Computed values

Compound; Space group; Case; Method; Result; expt.
Sc₂SeSF₂; P4mm, #99; 1 + 1 superlattice; RPA@r²SCAN; formation energy -2.9 eV per atom; -
Cu₂Pd₃Mg; P-3m1, #164; -; r2SCAN meta-GGA; volume 14 Å³ per atom; -
MnFe2Si; Fm-3m; -; DFT (PBEsol); volume 11 Å³ per atom; volume 10.92 Å³/atom (diffraction)
Hf₂MgC; R-3m, #166; -; optB86b-vdW; calculated band gap 0.0 eV; -
GaAlSc₂N₄; Pm, #6; 2 + 2 superlattice; r2SCAN meta-GGA; median energy of the optical transitions 6.720 eV; -
Ti2Pt; I4/mmm; -; EAM (force field); bulk modulus 148 GPa; -
PtPdNi₂Si₂; P4mm, #99; 1 + 1 superlattice; PET-OMat-S (machine-learned potential); bulk modulus 195 GPa; -
wurtzite GeC; P63mc; -; DFT (PBEsol); "elastic constant C44 127.4 GPa; Poisson's ratio (Hill average) 0.175; Vickers hardness (empirical estimate) 23.28 GPa; longitudinal speed of sound in a polycrystal 8.128 km/s; transverse speed of sound in a polycrystal 5.103 km/s; elastic Debye temperature 733.4 K"; -